AgCu5 [P4/mmm], +0.75% [110] uniaxial strain / GGA-PBEsol / volume per atom: 12.3 Å3/atom
D022 NbAl3 / HSE / volume per atom: 15.7 Å3/atom
La2NiSi3 [Pmm2] / r²SCAN+rVV10 / volume per atom: 20.9 Å3/atom
InNiO2 [C2/m] / HSE / volume per atom: 12.1 Å3/atom
ordered Mg0.25Cd0.75S [P-43m] / GGA-PBEsol / volume per atom: 24.2 Å3/atom
CN6O [Pnma] / rVV10 / volume per atom: 13.1 Å3/atom [measured: volume 13.58 Å³/atom (150 K, diffraction)]
LaMgNi2Ga2 [P-3m1], under 6 GPa pressure / HSE / volume per atom: 17.1 Å3/atom
ordered YGa1.5Al1.5 [Pmmm] / r²SCAN+SOC / volume per atom: 19.0 Å3/atom
ordered PtSe1.5Te0.5 [P3m1], -2% [1-100] uniaxial strain / optPBE-vdW / volume per atom: 23.0 Å3/atom
AgBiO2 [C2/m] / SevenNet-0 (machine-learned potential) / volume per atom: 19.0 Å3/atom
Zn2ScIn3O8 [R-3m] / GGA-PBEsol / volume per atom: 12.4 Å3/atom
WRh2Al [I4/mmm] / MACE-MPA-0 (machine-learned potential) / volume per atom: 14.3 Å3/atom
SrMgGe [Pnma] / LDA / volume per atom: 24.2 Å3/atom
HfPdSi [C2/m] / SOGGA / volume per atom: 15.7 Å3/atom [measured: HfPdSi (Pnma): volume 16.05 Å³/atom (diffraction)]
ThCr2Si2-type BaRu2As2 [I4/mmm] / LDA / volume per atom: 20.3 Å3/atom
LiMoOsAl [F-43m], ε_biax = +2.4% in the (001) plane / LDA / volume per atom: 13.7 Å3/atom
CdSn2Te2Se [C2] / GGA-PBEsol / volume per atom: 28.1 Å3/atom
Y2LuAlO6 [R-3], ε_biax = -2% in the (10-10) plane / GGA-PBEsol / volume per atom: 11.7 Å3/atom
W2IrRu [P4/mmm] / r²SCAN / volume per atom: 14.9 Å3/atom
rock-salt GeS [Fm-3m] / LDA / volume per atom: 18.5 Å3/atom [measured: GeS (Pnma): volume 20.48 Å³/atom (diffraction)]
PtAlGe [F-43m] / TPSS / volume per atom: 17.6 Å3/atom
SnHf4O9 [C2] / GGA-PBEsol / volume per atom: 15.8 Å3/atom
Al4C2SSe [I-4] / r²SCAN / volume per atom: 15.8 Å3/atom
GaAl2N3 [P63mc], ε_biax = -1% in the (0001) plane / SCAN+rVV10 / volume per atom: 10.5 Å3/atom